How well do first-principles methods describe Sc(NO3)3·5H2O (P-1)?

Volume: calculated: r²SCAN+rVV10 9.52 Å³/atom | expt.: 10.17 Å³/atom (173 K, diffraction)